First-principles data

* Cs2UI2Br4 in I4/mmm: rMS-RPBEl magnetic moment 0.22 Bohr magnetons per atom
* β-indium monoselenide, V_In[0], 32 atoms per supercell: HSE06+D3(BJ) (remark: doubtful) theoretical widest band gap in the vicinity of the Fermi level 0.588 eV, net spin magnetic moment per cell 0.500 μ_B, largest on-site spin moment 0.036 μ_B; vs experiment: undoped InSe (P63/mmc): band gap 1.34 eV (12 K, photoluminescence)
* Ga15Al9Se12P2S10 in Cm, two solute atoms near each other: TM (remark: doubtful: it includes the strain energy of another functional's geometry) energy change ΔE on forming the pair from isolated defects -1.009 eV
* Fe4PdNi5 in Pmmm: r2SCAN magnetic moment 1.54 Bohr magnetons per atom